We ran DFT-r2SCAN on Sr7Os4O19 (C2/m) (remark: may be too low, without LO-TO splitting) and found that its highest phonon frequency is 786 cm-1.
When Sr7CaPt2O12 (R32) is calculated with DFT-r2SCAN, the highest phonon frequency is 598 cm-1, the highest longitudinal phonon frequency at gamma is 598 cm-1, the mean phonon frequency is 286 cm-1, the Debye temperature of the mean phonon frequency is 549 K, the widest phonon gap is 17 cm-1 and the zero point energy is 53.3 meV/atom.
We ran r2SCAN+U on InV2O6 (#2) and found that its highest phonon frequency is 909 cm-1, its highest longitudinal phonon frequency at gamma is 906 cm-1, its mean phonon frequency is 389 cm-1, its Debye temperature of the mean phonon frequency is 747 K, its widest phonon gap is 21 cm-1 and its zero point energy is 72.4 meV/atom.
When YbCo2 (Fd-3m) is calculated with DFT-r2SCAN, the highest phonon frequency is 260 cm-1, the mean phonon frequency is 141 cm-1, the Debye temperature of the mean phonon frequency is 271 K, the widest phonon gap is 0 cm-1, the zero point energy is 26.3 meV/atom and the isochoric specific heat at 298 K is 0.246 J/(g K).
We ran DFT-r2SCAN on Sc3InS6 (#146) and found that its highest phonon frequency is 392 cm-1, its highest longitudinal phonon frequency at gamma is 392 cm-1, its mean phonon frequency is 211 cm-1, its Debye temperature of the mean phonon frequency is 404 K, its widest phonon gap is 0 cm-1 and its zero point energy is 39.2 meV/atom.
We ran DFT-r2SCAN on CaB2O4 (Pbcn) and found that its highest phonon frequency is 1604 cm-1, its mean phonon frequency is 591 cm-1, its Debye temperature of the mean phonon frequency is 1133 K, its widest phonon gap is 71 cm-1, its zero point energy is 109.8 meV/atom and its isochoric specific heat at 298 K is 0.821 J/(g K).
When CaFeP2O7 (#2) is calculated with r2SCAN+U, the highest phonon frequency is 1225 cm-1, the highest longitudinal phonon frequency at gamma is 1225 cm-1, the mean phonon frequency is 482 cm-1, the Debye temperature of the mean phonon frequency is 924 K, the widest phonon gap is 172 cm-1 and the zero point energy is 89.6 meV/atom.
We ran DFT-r2SCAN on CoRhTiSe4 (#8) (remark: may be too low, without LO-TO splitting) and found that its highest phonon frequency is 326 cm-1.
When Tb7RhBr12 (#148) is calculated with r2SCAN+rVV10 (remark: has imaginary modes; may be too low, without LO-TO splitting), the highest phonon frequency is 227 cm-1.
We ran r2SCAN+rVV10 on Ba2InGaSe5 (#36) and found that its highest phonon frequency is 282 cm-1, its highest longitudinal phonon frequency at gamma is 282 cm-1, its mean phonon frequency is 122 cm-1, its Debye temperature of the mean phonon frequency is 234 K, its widest phonon gap is 15 cm-1 and its zero point energy is 22.7 meV/atom.
When Y2Zr2N3 (#12) is calculated with DFT-r2SCAN, the highest phonon frequency is 529 cm-1, the mean phonon frequency is 292 cm-1, the Debye temperature of the mean phonon frequency is 560 K, the widest phonon gap is 97 cm-1, the zero point energy is 54.3 meV/atom and the isochoric specific heat at 298 K is 0.362 J/(g K).
When Na3VO4·3H2O (#146) is calculated with DFT-r2SCAN, the highest phonon frequency is 3334 cm-1, the highest longitudinal phonon frequency at gamma is 3334 cm-1, the mean phonon frequency is 821 cm-1, the Debye temperature of the mean phonon frequency is 1575 K, the widest phonon gap is 1403 cm-1 and the zero point energy is 152.7 meV/atom.
We ran DFT-r2SCAN on Ca2(CN2)F2 (#164) and found that its highest phonon frequency is 2217 cm-1, its highest longitudinal phonon frequency at gamma is 2217 cm-1, its mean phonon frequency is 426 cm-1, its Debye temperature of the mean phonon frequency is 817 K, its widest phonon gap is 724 cm-1 and its zero point energy is 79.2 meV/atom.
We ran r2SCAN+rVV10 on HgCdTe2 (P-4m2) and found that its highest phonon frequency is 157 cm-1, its highest longitudinal phonon frequency at gamma is 156 cm-1, its mean phonon frequency is 92 cm-1, its Debye temperature of the mean phonon frequency is 177 K, its widest phonon gap is 12 cm-1 and its zero point energy is 17.2 meV/atom.
We ran r2SCAN+rVV10 on InSe (C2/m) and found that its highest phonon frequency is 231 cm-1, its mean phonon frequency is 125 cm-1, its Debye temperature of the mean phonon frequency is 240 K, its widest phonon gap is 11 cm-1, its zero point energy is 23.3 meV/atom and its isochoric specific heat at 298 K is 0.248 J/(g K). In experiments on InSe (hexagonal), the Debye temperature is 190 K.
We ran r2SCAN+rVV10 on Bi2MnS4 (#227) and found that its highest phonon frequency is 313 cm-1, its mean phonon frequency is 160 cm-1, its Debye temperature of the mean phonon frequency is 306 K, its widest phonon gap is 28 cm-1, its zero point energy is 29.7 meV/atom and its isochoric specific heat at 298 K is 0.273 J/(g K).
We ran DFT-r2SCAN on AgTiF5 (#15) and found that its highest phonon frequency is 746 cm-1, its highest longitudinal phonon frequency at gamma is 746 cm-1, its mean phonon frequency is 258 cm-1, its Debye temperature of the mean phonon frequency is 496 K, its widest phonon gap is 0 cm-1 and its zero point energy is 48.0 meV/atom.
When GaPSeS3 (P1) is calculated with DFT-r2SCAN, the highest phonon frequency is 566 cm-1, the highest longitudinal phonon frequency at gamma is 566 cm-1, the mean phonon frequency is 245 cm-1, the Debye temperature of the mean phonon frequency is 471 K, the widest phonon gap is 90 cm-1 and the zero point energy is 45.6 meV/atom.
When Ti3Zn3N (#227) is calculated with DFT-r2SCAN, the highest phonon frequency is 546 cm-1, the mean phonon frequency is 244 cm-1, the Debye temperature of the mean phonon frequency is 468 K, the widest phonon gap is 166 cm-1, the zero point energy is 45.4 meV/atom and the isochoric specific heat at 298 K is 0.433 J/(g K).
When Li4TaO5 (#87) is calculated with DFT-r2SCAN (remark: has imaginary modes; may be too low, without LO-TO splitting), the highest phonon frequency is 788 cm-1.
When Sn5SeS4 (C2/m) is calculated with r2SCAN+rVV10 (remark: may be too low, without LO-TO splitting), the highest phonon frequency is 236 cm-1.
We ran DFT-r2SCAN on ferroelectric LiTaO3 and found that its highest phonon frequency is 917 cm-1, its mean phonon frequency is 374 cm-1, its Debye temperature of the mean phonon frequency is 717 K, its widest phonon gap is 165 cm-1, its zero point energy is 69.5 meV/atom and its isochoric specific heat at 298 K is 0.399 J/(g K). Measurements on it find a Debye temperature of 452 K (diffraction, tantalum-rich crystal, X-ray Debye-Waller factor).
We ran DFT-r2SCAN on SrCu2(BO3)2 (#121) and found that its highest phonon frequency is 1424 cm-1, its highest longitudinal phonon frequency at gamma is 1401 cm-1, its mean phonon frequency is 480 cm-1, its Debye temperature of the mean phonon frequency is 921 K, its widest phonon gap is 244 cm-1 and its zero point energy is 89.3 meV/atom.
We ran r2SCAN+U on CaFe3O(PO4)3 (#11) and found that its highest phonon frequency is 1234 cm-1, its highest longitudinal phonon frequency at gamma is 1234 cm-1, its mean phonon frequency is 471 cm-1, its Debye temperature of the mean phonon frequency is 904 K, its widest phonon gap is 256 cm-1 and its zero point energy is 87.7 meV/atom.
When Sb2O5 (#65) is calculated with DFT-r2SCAN (remark: has imaginary modes; may be too low, without LO-TO splitting), the highest phonon frequency is 1001 cm-1.
When Sb2Te2Se (R3m) is calculated with r2SCAN+rVV10, the highest phonon frequency is 182 cm-1, the mean phonon frequency is 92 cm-1, the Debye temperature of the mean phonon frequency is 176 K, the widest phonon gap is 0 cm-1, the zero point energy is 17.1 meV/atom and the isochoric specific heat at 298 K is 0.212 J/(g K).
We ran DFT-r2SCAN on Dy3ReO7 (#20) and found that its highest phonon frequency is 813 cm-1, its highest longitudinal phonon frequency at gamma is 813 cm-1, its mean phonon frequency is 329 cm-1, its Debye temperature of the mean phonon frequency is 631 K, its widest phonon gap is 30 cm-1 and its zero point energy is 61.1 meV/atom.
We ran DFT-r2SCAN on monoclinic NiP2 (#15) and found that its highest phonon frequency is 497 cm-1, its mean phonon frequency is 303 cm-1, its Debye temperature of the mean phonon frequency is 582 K, its widest phonon gap is 26 cm-1, its zero point energy is 56.4 meV/atom and its isochoric specific heat at 298 K is 0.511 J/(g K).
We ran DFT-r2SCAN on Ba7Ge(BO3)6 (#148) and found that its highest phonon frequency is 1342 cm-1, its highest longitudinal phonon frequency at gamma is 1342 cm-1, its mean phonon frequency is 451 cm-1, its Debye temperature of the mean phonon frequency is 866 K, its widest phonon gap is 186 cm-1 and its zero point energy is 83.9 meV/atom.
We ran r2SCAN+U on Ni2Co3O8 (#2) (remark: may be too low, without LO-TO splitting) and found that its highest phonon frequency is 710 cm-1.
We ran DFT-r2SCAN on Mg2Pt (I4/mcm) and found that its highest phonon frequency is 347 cm-1, its mean phonon frequency is 183 cm-1, its Debye temperature of the mean phonon frequency is 351 K, its widest phonon gap is 9 cm-1, its zero point energy is 34.0 meV/atom and its isochoric specific heat at 298 K is 0.285 J/(g K).
We ran DFT-r2SCAN on anti-post-perovskite V3PN and found that its highest phonon frequency is 679 cm-1, its mean phonon frequency is 322 cm-1, its Debye temperature of the mean phonon frequency is 617 K, its widest phonon gap is 102 cm-1, its zero point energy is 59.8 meV/atom and its isochoric specific heat at 298 K is 0.508 J/(g K). Experimentally, it has a Debye temperature of 489 K (polycrystal, calorimetric, T^3 term of low-temperature heat capacity).